First-principles data

RbSc(SeO3)2 [P63mc], on the r2SCAN structure
functional: LAK
calculated band gap: 4.8 eV
expt.: optical gap 4.9 eV (298 K, UV-vis diffuse reflectance)

In4(P2S6)3 [P21/c]
functional: rVV10
calculated band gap: 1.2 eV